{"compound": "Tl2AsF5", "space_group": "I4mm", "method": "LDA", "remark": "without LO-TO splitting", "highest zone-center phonon [cm-1]": 602}
{"compound": "tetragonal ordered W0.5Mo0.5Ge0.5Si1.5", "space_group": "P4/mmm", "method": "PET-OMAD-S (machine-learned potential)", "volume [Å³/atom]": 14}
{"compound": "tetragonal MoIr4Al5", "space_group": "P4/mmm", "method": "r2SCAN", "volume [Å³/atom]": 14}
{"compound": "low cristobalite (silicon(IV) oxide)", "method": "M05-2X", "computed band gap [eV]": 10.5, "measured": "SiO2 (phase not stated): band gap 9.0 eV (300 K)"}
{"compound": "tetragonal ordered Hf0.5Zr1.5Zn", "space_group": "P4mm", "method": "LDA", "volume [Å³/atom]": 19}
{"compound": "tetragonal ordered CsSr0.5Ca0.5As", "space_group": "P-4m2", "method": "PBEsol", "highest zone-centre vibration of the computed cell [cm⁻¹]": 200.2}
{"compound": "infinite-layer SrCuO2", "system": "sheared by +6.75% between the [110] and [001] axes", "method": "vdW-DF-cx", "remark": "without LO-TO splitting", "highest zone-center phonon [cm-1]": 513, "measured": "unstrained SrCuO2 (Cmcm): highest zone-centre phonon 580 cm⁻¹ (single crystal, polarized far-infrared reflectivity fit)"}
{"compound": "monoclinic ordered SnS1.5Te0.5", "space_group": "Pm", "method": "r2SCAN+D3(BJ)", "mean distance from the Sn site to its 6 nearest neighbours [Å]": 2.667}
{"compound": "hexagonal Mg4IrRhSn2", "space_group": "P-6m2", "method": "rVV10", "density of states within about 0.2 eV of the Fermi level [states/eV per atom]": 0.442}
{"compound": "TiOs2Pb", "space_group": "Fm-3m", "method": "rSCAN", "density of states within about 0.2 eV of the Fermi level [states/eV per atom]": 0.261, "mean Fermi velocity [10⁵ m/s]": 1.623}
{"compound": "monoclinic TiWGe2Si2", "space_group": "C2", "method": "LDA (VWN)", "density of states within about 0.2 eV of the Fermi level [states/eV per atom]": 0.358}
{"compound": "orthorhombic Ga2AlAsSb2", "space_group": "Imm2", "method": "DD-RSH-CAM", "computed smallest direct gap [eV]": 1.220}
{"compound": "rhombohedral Cs2K2ZnBi2", "space_group": "R-3m", "method": "r2SCAN", "remark": "without LO-TO splitting", "highest zone-center phonon [cm-1]": 249}
{"compound": "Ca2RuZnO6", "space_group": "I4/m", "method": "PBEsol+DMFT", "largest lasting moment of a d shell in the paramagnet [μB]": 1.515, "largest instantaneous moment of a d shell [μB]": 2.120}
{"compound": "orthorhombic I4BrF3", "space_group": "Imm2", "method": "PET-MAD-S 1.6+D3(BJ) (machine-learned potential)", "formation energy [eV/atom]": -0.8}
{"compound": "trigonal In4Al2AsBi5", "space_group": "P3m1", "system": "keeping the In4Al2AsSb5 lattice", "method": "r2SCAN", "remark": "without LO-TO splitting", "highest zone-center phonon [cm-1]": 307}
{"compound": "TiAu2", "space_group": "I4/mmm", "method": "HSE06", "density of states within about 0.2 eV of the Fermi level [states/eV per atom]": 0.314, "spin polarisation near the Fermi level [%]": 32.56, "largest spin moment on one atom [μB]": 0.667}
{"compound": "Sc2SnSe4", "space_group": "Fd-3m", "method": "r2SCAN", "electron effective mass [m_e]": 0.69}
{"compound": "cubic CsK2Bi", "space_group": "Fm-3m", "method": "PET-OMAD-S (machine-learned potential)", "volume [Å³/atom]": 41}
{"compound": "monoclinic SrMg3SnN4", "space_group": "Cm", "method": "r2SCAN+rVV10", "remark": "doubtful", "hole mass (harmonic mean over directions) [m_e]": 1.185}
{"compound": "defect stannite zinc selenogallate", "method": "N12", "remark": "doubtful", "mean electronic relative permittivity": 7.475, "long-wavelength refractive index (mean over directions)": 2.734}
{"compound": "tetragonal YTiPO", "space_group": "P4/nmm", "system": "keeping the YRuPO lattice", "method": "r2SCAN", "resistivity from phonons at 300 K (in the basal plane) [μΩ cm]": 32.17, "resistivity from phonons at 300 K (along c) [μΩ cm]": 1198, "electron-phonon coupling constant λ": 0.604, "electrons' mean free path at 300 K [nm]": 5.218}
{"compound": "rutile tin(IV) oxide", "system": "uniaxially strained by -3% along [001]", "method": "PBEsol", "remark": "without LO-TO splitting", "highest zone-center phonon [cm-1]": 740, "measured": "unstrained SnO2 (rutile (cassiterite), P42/mnm): highest zone-centre phonon 773 cm⁻¹ (Raman)"}
{"compound": "monoclinic Ba4PN", "space_group": "P2/m", "method": "r2SCAN", "density of states within about 0.2 eV of the Fermi level [states/eV per atom]": 0.514, "Drude plasma energy (mean over directions) [eV]": 1.786, "resistivity times mean free path, ρλ (mean over directions) [10⁻¹⁶ Ω m²]": 53.74}